First-principles data

AuLaNi4 [P-6m2, #187], neutral missing lanthanum atom (v_{La}), 36 atoms/cell; BEEF-vdW; spin polarisation of the electronic states near the Fermi level -34.10 %; total spin moment m_s of the cell 6.726 μB; largest atomic spin magnetic moment 0.379 μB
F3KMn [P21/m, #11], (001) surface, 8.8 Å thick film; GGA-PBEsol (remark: not the ground state); electron affinity 2.45 eV
Nb2RhS6 [C2/m, #12], 2D sheet, number of layers: 2; rVV10; work function 6.08 eV
BiCl6Li2Tl [R-3, #148], zinc at the lithium position (Zn_{Li}), 1 of 6 replaced; GGA-PBEsol; total spin moment m_s of the cell 1 μB; largest atomic spin magnetic moment 0.373 μB
Ni2PdSi2 [P4/mbm, #127]; PET-OMat-S (machine-learned potential); Hill-averaged shear modulus G_H 67.68 GPa; Young's modulus (Voigt–Reuss–Hill average) 181.0 GPa; elastic stiffness constant C11 291.9 GPa; elastic stiffness constant C12 135.9 GPa; elastic stiffness constant C13 140.9 GPa; elastic stiffness constant C33 254.5 GPa
AlMoRu [I4mm, #107], (110) surface, 4.2 Å thick film; HSE06; calculated band gap 0.00 eV
TaPd3 [Pmmn], (100) surface, 6.8 Å film; GGA-PBEsol; calculated band gap 0.00 eV
NiRh3 [I4/mmm, #139]; GGA-PBEsol; density of states N(E) averaged over approximately E_F ± 0.2 eV 1.529 states/eV per atom; Fermi-surface average of v_F 3.097 10⁵ m/s; spin polarisation of the electronic states near the Fermi level -2.42 %; Hill-averaged shear modulus G_H 139.9 GPa; Young's modulus (Voigt–Reuss–Hill average) 358.1 GPa; elastic stiffness constant C11 391.0 GPa
Sc5Se5Te [P-1, #2], bromine at the selenium position (Br_{Se}) (site 3 of 3), 1 of 15 replaced; HSE06; density of states N(E) averaged over approximately E_F ± 0.4 eV 0.370 states/eV per atom
UO2Br [Cmcm]; r2SCAN+D3(BJ); magnetization M 0.25 μB per atom
Pb5Se4Te [Immm, #71], (100) surface, 8.7 Å thick film; BEEF-vdW; IP 4.65 eV
CdFrI3 [C2/m, #12], (001) surface, 12.2 Å thick film; r2SCAN+rVV10; electron affinity 2.62 eV
Rb4OBr2 [I4/mmm]; HSE06; cell volume per atom 37.3 Å³ per atom [experiment: volume = 36.52 Å³/atom (diffraction)]
Sc3Ag3TeSe5 [P31m]; r²SCAN; ΔE_f -1.22 eV/atom
ReAl12 [Im-3], In substituting for Al, 4.17% In; r2SCAN-L; density of states N(E) averaged over approximately E_F ± 0.4 eV 0.271 states/eV per atom
Pd4Ti [I4/m, #87], neutral missing titanium atom (v_{Ti}), palladium-rich, 30 atoms/cell; r²SCAN; ΔE_f 0.77 eV